DFT results

Q: What does r2SCAN meta-GGA give for RhCu2Al2 in R3m?
A: The density of states within about 0.4 eV of the Fermi level is 0.443 states/eV per atom.

Q: What does DFT (PBE) give for Sc substituting for Zr (site 1 of 2) in HfZr2TiSi4 in Pm (1 in 8)?
A: The density of states within about 0.4 eV of the Fermi level is 0.364 states/eV per atom.

Task: estimate the r2SCAN+D3(BJ) result for GeSi3C3Sn in P3m1.
Answer: density of states within about 0.4 eV of the Fermi level 0.133 states/eV per atom

Q: What does RPBE give for a neutral missing germanium atom (VGe) (site 3 of 4) in Sn3Ge5 in Amm2 (supercell of 32 atoms)?
A: The density of states within about 0.4 eV of the Fermi level is 0.263 states/eV per atom.

Task: estimate the DFT (PBEsol) result for PbSi4CGe4 in Imm2 (remark: doubtful).
Answer: density of states within about 0.4 eV of the Fermi level 0.152 states/eV per atom

Q: What does r2SCAN meta-GGA give for Pt3Au in Cmmm?
A: The density of states within about 0.4 eV of the Fermi level is 1.013 states/eV per atom.

Task: estimate the DFT (PBEsol) result for a neutral missing nitrogen atom (VN) (next to 3 Cu) in CuGa2SiN4 in P-6m2 (supercell of 32 atoms).
Answer: density of states within about 0.4 eV of the Fermi level 0.288 states/eV per atom

Task: estimate the DFT (PBE) result for Ta6AuAg in Pm-3 (remark: doubtful).
Answer: density of states within about 0.4 eV of the Fermi level 1.085 states/eV per atom

Q: What does DFT (PBEsol) give for substitutional germanium on the indium site (GeIn) in CuIn2S4 in I41/amd (sublattice concentration 1/8) (remark: doubtful)?
A: The density of states within about 0.4 eV of the Fermi level is 0.438 states/eV per atom.

Task: estimate the DFT (PBEsol) result for rock-salt ZrN in Fm-3m.
Answer: density of states within about 0.4 eV of the Fermi level 0.324 states/eV per atom, shear modulus (Hill average) 162.3 GPa, Young's modulus (Hill average) 405.8 GPa, elastic constant C11 600.1 GPa, elastic constant C12 105.9 GPa and elastic constant C44 121.7 GPa
As measured, it has a shear modulus of 153 GPa (rock salt, average shear modulus), a Young's modulus of 500 GPa (cubic), a C11 of 471 GPa (295 K, neutron scattering), a C12 of 88 GPa (rock salt) and a C44 of 138 GPa (rock salt).

Q: What does DFT-LDA give for C substituting for N (site 3 of 3) in Hf4TiN5 in R-3m (20% C)?
A: The density of states within about 0.4 eV of the Fermi level is 0.304 states/eV per atom.

Q: What does DFT (PBE) give for substitutional nitrogen on the carbon site (NC) in YTaC2 in R-3m (sublattice concentration 1/14)?
A: The density of states within about 0.4 eV of the Fermi level is 0.171 states/eV per atom.

Q: What does DFT (PBEsol) give for a neutral missing nickel atom (VNi) in PdNi in P-6m2 (supercell of 36 atoms)?
A: The density of states within about 0.4 eV of the Fermi level is 1.600 states/eV per atom, the spin polarisation near the Fermi level is -63.59 %, the net spin moment of the cell is 18.27 μB and the largest spin moment on one atom is 0.824 μB.

Q: What does DFT (PBE) give for SmPtSi3 in Fmm2 (remark: doubtful)?
A: The density of states within about 0.4 eV of the Fermi level is 1.276 states/eV per atom and the spin polarisation near the Fermi level is 77.56 %.

Q: What does PBE+D3(BJ) give for neutral tantalum on the tungsten site (TaW) in TaWS2Se2 in P3m1 (supercell of 24 atoms) (remark: doubtful)?
A: The density of states within about 0.4 eV of the Fermi level is 0.476 states/eV per atom.

Task: estimate the revTPSS result for Mn2AgAl in P4/mmm (remark: not the ground state).
Answer: density of states within about 0.4 eV of the Fermi level 0.730 states/eV per atom, spin polarisation near the Fermi level -43.04 % and largest spin moment on one atom 2.896 μB

Q: What does DFT-LDA give for InLiO in P4/mmm?
A: The density of states within about 0.4 eV of the Fermi level is 0.158 states/eV per atom.

Q: What does revPBE give for substitutional magnesium on the gold site (MgAu) (next to 2 Ag, 6 Au and 4 Pd) in PdAu2Ag in P2/m (x_Mg = 25%)?
A: The density of states within about 0.4 eV of the Fermi level is 0.262 states/eV per atom.

Q: What does MS2 give for LiGa3 in Pm-3m?
A: The density of states within about 0.4 eV of the Fermi level is 0.303 states/eV per atom.

Task: estimate the vdW-DF result for NbW2MoS8 in P-6m2 (remark: doubtful).
Answer: density of states within about 0.4 eV of the Fermi level 0.189 states/eV per atom

Task: estimate the DFT (PBEsol) result for BaPb3 in R-3m.
Answer: density of states within about 0.4 eV of the Fermi level 0.507 states/eV per atom

Task: estimate the r2SCAN meta-GGA result for Zn substituting for Mn in MgMn in Pm-3m (1 in 16).
Answer: density of states within about 0.4 eV of the Fermi level 0.395 states/eV per atom, spin polarisation near the Fermi level 1.44 %, net spin moment of the cell 4.905 μB and largest spin moment on one atom 4.119 μB

Task: estimate the DFT-LDA result for a neutral missing vanadium atom (Va_V) in VTa2NbC4 in Pmm2 (supercell of 32 atoms).
Answer: density of states within about 0.4 eV of the Fermi level 0.366 states/eV per atom

Task: estimate the DFT (PBEsol) result for Sr substituting for Ba in BaPtSi3 in I4mm (1 in 5).
Answer: density of states within about 0.4 eV of the Fermi level 0.315 states/eV per atom